Simulation summary

* cubic AmTe (Fm-3m, #225): r²SCAN+rVV10 ΔEf -1.71 eV atom⁻¹
* LaZn2 (Imma): DFT (PBE) net magnetic moment μ 0.00 μB/atom
* orthorhombic K₂Mn₂VS₄ (Ibam, #72): r²SCAN+rVV10 maximum on-site magnetic moment 3.75 Bohr magnetons, saturation magnetic polarisation Js 0.00 T
* rhombohedral MgSn₂Cl₆ (R3, #146): r²SCAN+rVV10 volume per atom 26.9 Å³/atom
* monoclinic TlCu₃Se₂ (C2/m, #12): r²SCAN+rVV10 crystal density 7.99 g/cm^3, decomposition energy (negative if stable) 24 meV/atom, crystal binding energy relative to isolated atoms 3.59 eV atom⁻¹
* perovskite ScCrO₃: r²SCAN+U μ_0M of the weak FM component 22.2 mT
* SrNbO3 (Pnma): DFT (PBE) crystal density 5.70 g/cm^3, decomposition energy (negative if stable) 6 meV/atom, crystal binding energy relative to isolated atoms 6.42 eV atom⁻¹, DOS at the Fermi level 0.27 per eV per atom
* monoclinic La₃Ni₅Zn₄ (Cm, #8): DFT (r2SCAN) bulk modulus K 96 GPa
* orthorhombic Ba₂SiS₄ (Pnma, #62): r²SCAN+rVV10 ΔEf -1.92 eV atom⁻¹
* hexagonal Mn₃Bi₂Sb (P6₃/mmc, #194): DFT (r2SCAN) crystal density 8.27 g/cm^3, decomposition energy (negative if stable) 4 meV/atom, crystal binding energy relative to isolated atoms 2.90 eV atom⁻¹, DOS at the Fermi level 0.38 per eV per atom
* danburite (CaSi₂B₂O₈): DFT (r2SCAN) ΔEf -2.99 eV atom⁻¹
* tetragonal RbKLaNbO₅ (P4/nmm, #129): DFT (r2SCAN) volume per atom 17.4 Å³/atom
* triclinic Li₂Mn(SO₄)F₂ (P-1, #2): DFT (r2SCAN) crystal density 3.18 g/cm^3, decomposition energy (negative if stable) 17 meV/atom, crystal binding energy relative to isolated atoms 4.53 eV atom⁻¹
* monoclinic CsH₂AsO₄ (P2₁, #4): DFT (r2SCAN) crystal density 3.62 g/cm^3, decomposition energy (negative if stable) 6 meV/atom, crystal binding energy relative to isolated atoms 3.91 eV atom⁻¹; vs expt.: CsH2AsO4 (I-42d): density 3.53 g/cm³ (single crystal)
* tetragonal KLiTe (P4/nmm, #129): r²SCAN+rVV10 volume per atom 29.4 Å³/atom; vs expt.: volume 30.12 Å³/atom (diffraction)
* monoclinic Ta₂I₇Br (Cm, #8): r²SCAN+rVV10 ΔEf -0.58 eV atom⁻¹
* rhombohedral MgZnS₂ (R-3m, #166): HSEsol volume per atom 16.6 Å³/atom
* triclinic YbPSO₇ (P1, #1): the learned potential PET-OMATPES, at its own relaxed structure and not DFT's mean atomic volume of the MLFF-optimized structure 15.37 Å³/atom, MLIP formation energy (MLIP-relaxed structures) -2.315 eV atom⁻¹, ΔE_MLIP vs. competing phases (all phases MLIP-relaxed) 53 meV/atom
* Na2ICl (P3m1): DFT (r2SCAN) net magnetic moment μ 0.00 μB/atom
* tetragonal Ba₂La₂Co₄O₁₁ (P4/mmm, #123): DFT (r2SCAN) ΔEf -2.29 eV atom⁻¹
* triclinic CdNiF₅ (P-1, #2): r²SCAN+U ΔEf -2.13 eV atom⁻¹
* triclinic CeIr₄Os₃O₁₂ (P-1, #2): r²SCAN+U (remark: the magnetic order is undecided) net magnetic moment μ 0.20 μB/atom
* NaTaO3 (R-3): DFT (r2SCAN) ΔEf -2.88 eV atom⁻¹; vs expt.: NaTaO3 (orthorhombic perovskite, Pnma): formation enthalpy -1378 kJ/mol (powder, 298 K, oxide melt solution calorimetry with thermochemical cycle)
* tetragonal Au₂Be (I4/mmm, #139): DFT (r2SCAN) crystal density 15.52 g/cm^3, decomposition energy (negative if stable) -7 meV/atom, DOS at the Fermi level 0.24 per eV per atom
* tetragonal Pb₃MnS₄ (P4/nmm, #129): DFT (r2SCAN) net magnetic moment μ 0.00 μB/atom
* tetragonal LaRhIrSnGe (P4/nmm, #129): DFT (r2SCAN) ΔEf -0.85 eV atom⁻¹
* monoclinic Ag₃Zr₂F₁₄ (C2/m, #12): DFT (PBE) ΔEf -2.48 eV atom⁻¹
* tetragonal BaLaFeO₄ (I4mm, #107): r²SCAN+U net magnetic moment μ 0.00 μB/atom
* monoclinic Y₃ThPSe₅ (P2₁/m, #11): r²SCAN+rVV10 crystal density 6.25 g/cm^3, decomposition energy (negative if stable) 22 meV/atom, crystal binding energy relative to isolated atoms 5.71 eV atom⁻¹
* trigonal Bi₂SeS₂ (P-3m1, #164): r²SCANh ΔEf -0.38 eV atom⁻¹
* hexagonal Ta₅N₆ (P-62m, #189): DFT (r2SCAN) volume per atom 12.3 Å³/atom; vs expt.: Ta5N6 (P63/mcm): volume 10.92 Å³/atom (diffraction)
* hexagonal K₂Se₂ (P-62m, #189): r²SCAN+rVV10 ΔEf -1.11 eV atom⁻¹